| Formula | Symmetry | System | Method | Result | measured |
|---|---|---|---|---|---|
| NbScSe2Te2 | P-6m2 | - | r²SCAN+D3(BJ) | calculated electronic band gap 0.00 eV | - |
| ZnIn2Se4 (zinc indium selenide) | I-4 | - | GGA-PBE | average volume per atom 28.2 A^3/atom | volume = 26.60 Å³/atom (diffraction) |
| BaB6 | Pm-3m | +3% biaxial strain in the (111) plane, other dimensions held | GGA-PBEsol | strain energy 21.33 meV atom⁻¹; mean biaxial stress (tension positive) 9.857 GPa | - |
| FeNi2Pt | P4mm | - | vdW-DF | density of states within about 0.2 eV of the Fermi energy 1.169 states/eV per atom; Fermi velocity averaged over the Fermi surface 2.924 10⁵ m/s; DOS spin polarization near E_F -64.81 %; maximum site-projected spin moment 2.780 Bohr magnetons | - |
| Li6CaCl8 | Fm-3m | - | SevenNet-0 (machine-learned potential) | average volume per atom 19.2 A^3/atom | - |
| Al5N2P3 | Imm2 | - | MACE-MPA-0 (machine-learned potential) | average volume per atom 15.8 A^3/atom | - |
| AgKTe | P4/nmm | uniaxial [100] strain of +0.5% | RPBE | calculated electronic band gap 0.99 eV | - |
| In2N4ScY | P3m1 | biaxial ε_∥ = +1.5%, (11-20) plane | MACE-MPA-0+D3(BJ) (machine-learned potential) | strain energy 3.164 meV atom⁻¹; mean biaxial stress (tension positive) 2.204 GPa | - |
| C2Nb3 | P6_3/mmc | - | GGA-PBEsol | crystallographic density D_x 7.676 g/cm3; average nearest-neighbor distance 2.160 angstrom; a-axis length 3.132 angstrom; unit-cell edge length c 15.42 angstrom; average Nb-site bond length (first coordination sphere) 2.192 angstrom | - |
| GeMoSi3Ti3 | Pmm2 | - | r²SCAN | a-axis length 3.536 angstrom; b lattice parameter 4.461 angstrom; unit-cell edge length c 7.498 angstrom; crystallographic density D_x 5.566 g/cm3; average nearest-neighbor distance 2.562 angstrom; shortest Mo–neighbor distance in the first coordination shell 2.580 angstrom | - |
| O6PbRu2Sr | I-42m | biaxial ε_∥ = +0.8%, (100) plane | MACE-MPA-0 (machine-learned potential) | strain energy 1.055 meV atom⁻¹; mean biaxial stress (tension positive) 1.659 GPa | - |
| In2LiMg2Sc3 | P-4m2 | - | GGA-PBEsol | average volume per atom 21.3 A^3/atom | - |